Calculated properties

Crystal, Space group, Case, Method, Mean atomic volume [Å³ per atom], observed
orthorhombic intermetallic Pd₂PtAuZn, Cmcm, -, DFT-r2SCAN, 15.1, -
trigonal barium calcium tin oxide (Ba₃CaSn₂O₉), P3̄m1, -1% biaxial strain in the (10-10) plane, DFT-r2SCAN, 15.1, -
Ga3BN2P2, P3m1, at 6 GPa, DFT-r2SCAN, 13.5, -
C28H16N2, C2/c, at 4.5 GPa, vdW-DF3-opt2, 8.2, "C28H16N2 (C2/c) at ambient pressure: volume 10.38 Å³/atom (190 K, diffraction)"
trigonal intermetallic PtAg₃Au₃In₅, P3m1, -, N12, 21.5, -
trigonal magnesium niobium oxide (Mg₃Nb₆O₁₁), P3̄m1, -2.25% biaxial strain in the (0001) plane, MACE-MPA-0 (machine-learned potential), 11.9, unstrained Mg3Nb6O11 (P-3m1): volume 11.80 Å³/atom (diffraction)
tetragonal tin mercury zinc sulfide (SnHgZn₂S₄), I4̄2m, -, DFT-PBEsol, 23.6, -
Ba10N4SeS3, P1, -, DFT-PBEsol, 29.6, -